Simulation summary

At the HSE06+BSE level, Sc$_{2}$GaAl$_{3}$N$_{6}$ in P3m1 shows a refractive index at 589 nm including excitonic effects of 2.680.

According to HSE06+BSE, AlBN2 in P-4m2 (+1.5% shear strain between [100] and [001]) has a refractive index at 589 nm including excitonic effects of 2.219.

According to HSE06+BSE, NaYO$_{2}$ in R3m has a refractive index at 589 nm including excitonic effects of 1.994.

According to HSE06+BSE, YAl$_{2}$N$_{3}$ in Cmc2$_{1}$ (lattice parameters set to InAl$_{2}$N$_{3}$ values) has a refractive index at 589 nm including excitonic effects of 2.344.

At the HSE06+BSE level, AlY$_{2}$LuO$_{6}$ in P3m1 shows a refractive index at 589 nm including excitonic effects of 2.169.

At the HSE06+BSE level, ordered Mg$_{0.75}$Zn$_{0.25}$O in P4/nmm shows a refractive index at 589 nm including excitonic effects of 1.910.

According to HSE06+BSE, TlCdFBr2 in P21/m has a refractive index at 589 nm including excitonic effects of 2.263.

According to HSE06+BSE, CdPSeS$_{2}$ in C2/m has a refractive index at 589 nm including excitonic effects of 2.719.

According to G0W0+BSE, CaGeO$_{3}$ perovskite in Pnma has a refractive index at 589 nm including excitonic effects of 1.956.

According to G0W0+BSE, β-TeO$_{3}$ ((11-20) in-plane biaxial strain of -1.5%) has a refractive index at 589 nm including excitonic effects of 2.076.

Measurements on unstrained AlN (P63mc) find a refractive index of 2.15 (infrared). At the G0W0+BSE level, AlN in F-43m (under uniaxial strain of -1.5% in the [111] direction) shows a refractive index at 589 nm including excitonic effects of 2.193.

Experimentally, unstrained MgO (Fm-3m) has a refractive index of 1.735 (at 589 nm). At the HSE06+BSE level, B1 MgO (under uniaxial strain of +1% in the [111] direction) shows a refractive index at 589 nm including excitonic effects of 1.855.

According to HSE06+BSE, Sr2SSe in P4/mmm (-2.25% biaxial strain in the (110) plane, other dimensions held) has a refractive index at 589 nm including excitonic effects of 2.476.

According to HSE06+BSE, AgAlO$_{2}$ in P6$_{3}$/mmc (under uniaxial strain of +2% in the [0001] direction) has a refractive index at 589 nm including excitonic effects of 2.494.

In experiments on MgSiO3 (clinoenstatite, P21/c) at ambient pressure, the refractive index is 1.654 (at 589 nm). According to HSE06+BSE, high-pressure clinoenstatite (MgSiO$_{3}$) (under 2 GPa) has a refractive index at 589 nm including excitonic effects of 1.720.

According to HSE06+BSE, ordered Sr$_{0.5}$Ba$_{0.5}$Se$_{0.5}$Te$_{0.5}$ in R3m has a refractive index at 589 nm including excitonic effects of 2.750.

At the HSE06+BSE level, ScAlO3 in R-3c shows a refractive index at 589 nm including excitonic effects of 2.161.

At the HSE06+BSE level, SiGeN$_{2}$O in P1 shows a refractive index at 589 nm including excitonic effects of 2.014.

At the HSE06+BSE level, titanite-type CaGe2O5 in C2/c (-3% uniaxial strain along [010]) shows a refractive index at 589 nm including excitonic effects of 1.943.

According to HSE06+BSE, SrY2O4 in Fd-3m has a refractive index at 589 nm including excitonic effects of 1.946.

According to HSE06+BSE, Cs$_{2}$NaAlBr$_{6}$ in Fm-3m has a refractive index at 589 nm including excitonic effects of 1.987.

According to HSE06+BSE, RbNaH2Cl4 in I422 has a refractive index at 589 nm including excitonic effects of 1.811.

According to HSE06+BSE, LaCuS$_{2}$ in P3m1 (under 3 GPa) has a refractive index at 589 nm including excitonic effects of 3.284.

At the HSE06+BSE level, Ga2AlBN4 in P-42m (+2.25% shear strain between [100] and [001]) shows a refractive index at 589 nm including excitonic effects of 2.404.